r²SCAN run on tetragonal Li2LuO4Sc (I-4m2, #119) finished: V/N = 11 Å^3/atom
r2SCAN0 run on hexagonal CaF9NaY2 (P63, #173) finished: V/N = 12 Å^3/atom
r²SCAN run on zircon-type AsLuO4 finished: heat of formation = -2.6 eV atom⁻¹
GGA-PBE run on NaSrAs (P4/nmm) finished: V/N = 28 Å^3/atom; vs observed: NaSrAs (P-62m): volume = 27.04 Å³/atom (diffraction)
the learned potential PET-OMATPES, at its own relaxed structure and not DFT's run on trigonal BrF6FePb2 (P321, #150) finished: V (MLIP-relaxed) = 19.74 Å^3/atom, ΔEf (MLIP-only relaxation) = -2.173 eV atom⁻¹, energy relative to competing phases after MLIP-only relaxation = 188 meV per atom
r2SCAN+U run on rhombohedral BeCr12GeO21 (R-3, #148) finished: heat of formation = -2.3 eV atom⁻¹
r2SCAN+rVV10 run on tetragonal BaCuO6Si2 (P4/mmm, #123) finished: mass density = 4.18 g/cm³, E_hull (compound itself excluded from the hull) = 24 meV per atom, cohesive energy (E_coh) = 6.02 eV atom⁻¹
HSE run on monoclinic LuCmO3 (Cm, #8) finished: theoretical band gap Eg = 4.5 eV
GGA-PBE run on rhombohedral C2TiW (R-3m, #166) finished: mass density = 10.34 g/cm³, E_hull (compound itself excluded from the hull) = 64 meV per atom, cohesive energy (E_coh) = 7.77 eV atom⁻¹, DOS at EF = 0.31 per eV per atom
r²SCAN run on CsPd5As3 (Cmcm) finished: net magnetization = 0.0 μB per atom
r2SCAN+rVV10 run on cubic AuBa2N (Fd-3m, #227) finished: V/N = 28 Å^3/atom
r2SCAN+rVV10 run on monoclinic RbSc2Se5Y (P21/m, #11) finished: net magnetization = 0.0 μB per atom
r2SCAN+rVV10 run on monoclinic BaGe2S5 (Cm, #8) finished: V/N = 24 Å^3/atom; vs observed: BaGe2S5 (Fd-3m): volume = 25.84 Å³/atom (diffraction)
r2SCAN+U run on MnFeRe2O8 (P1) finished: net magnetization = 0.0 μB per atom
r²SCAN run on Ba3Ho4O9 (R32) finished: mass density = 7.51 g/cm³, E_hull (compound itself excluded from the hull) = 15 meV per atom
r²SCAN run on Sr2PbO4 (Pbam) finished: mass density = 6.75 g/cm³, E_hull (compound itself excluded from the hull) = -41 meV per atom, cohesive energy (E_coh) = 4.81 eV atom⁻¹